Cu2Mn3V(PO4)6 (P1); r2SCAN+U; mean atomic volume 11.8 Å^3/atom
intermetallic SrPt2Ga2 (I4/mmm, tetragonal); r²SCAN; mean atomic volume 20.1 Å^3/atom
BiSc6S3 (P21/m); r²SCAN; mean atomic volume 20.8 Å^3/atom
La3Ni2Sn4 (C2/m); r²SCAN; mean atomic volume 25.4 Å^3/atom
CaCu4Sb2 (calcium copper antimonide) (R-3m, rhombohedral); r²SCAN; mean atomic volume 18.3 Å^3/atom
Rb2ZrAs2 (rubidium zirconium arsenide) (Ibam, orthorhombic); r2SCAN+rVV10; mean atomic volume 36.3 Å^3/atom
Cl1 Nd1 Se1 (Pnma, orthorhombic); r2SCAN+rVV10; mean atomic volume 28.6 Å^3/atom
Ta2Rh5Ge (tantalum rhodium germanide) (Pbam, orthorhombic); r²SCAN; mean atomic volume 14.6 Å^3/atom
HfTiNb2C4 (hafnium titanium niobium carbide) (P2/m, monoclinic); r²SCAN; mean atomic volume 11.3 Å^3/atom
intermetallic ZrNi2Ga2 (P4/nmm, tetragonal); r²SCAN; mean atomic volume 14.7 Å^3/atom
B2 Ba1 O6 Zn2 (P-1, triclinic); r²SCAN; mean atomic volume 13.4 Å^3/atom [experiment: B2 Ba1 O6 Zn2 (P212121): volume = 12.63 Å³/atom (diffraction)]
BaYAgF6 (barium yttrium silver fluoride) (P-31c, trigonal); r²SCAN; mean atomic volume 19.4 Å^3/atom
C20H15NS (P21, monoclinic); r2SCAN+rVV10; mean atomic volume 9.8 Å^3/atom
MgHf2TiN4 (magnesium hafnium titanium nitride) (Imma, orthorhombic); r²SCAN; mean atomic volume 10.8 Å^3/atom
CsCdUTe3 (cesium cadmium uranium telluride) (Cmcm, orthorhombic); r2SCAN+rVV10; mean atomic volume 38.4 Å^3/atom
Mn2Rh3Ge (manganese rhodium germanide) (Cmmm, orthorhombic); r²SCAN; mean atomic volume 13.9 Å^3/atom
intermetallic Y5AuZn2 (I4/mcm, tetragonal); r²SCAN; mean atomic volume 25.6 Å^3/atom
K2TmYO4 (potassium thulium yttrium oxide) (P2/m, monoclinic); r²SCAN; mean atomic volume 15.7 Å^3/atom
intermetallic Hf2V3Ni (R-3m, rhombohedral); r²SCAN; mean atomic volume 15.5 Å^3/atom
intermetallic ScW2Mo3 (P4/mmm, tetragonal); r²SCAN; mean atomic volume 16.5 Å^3/atom
RbCuUS4 (P-1); r²SCAN; mean atomic volume 24.4 Å^3/atom
intermetallic BaCu2Zn3 (Cmcm, orthorhombic); r²SCAN; mean atomic volume 18.5 Å^3/atom
Rb2CdNiF6 (rubidium cadmium nickel fluoride) (Fm-3m, cubic); r2SCAN+U; mean atomic volume 15.2 Å^3/atom
Al2Se3 (I41md); r2SCAN+rVV10; mean atomic volume 27.2 Å^3/atom [experiment: Al2Se3 (Cc): volume = 24.63 Å³/atom (diffraction)]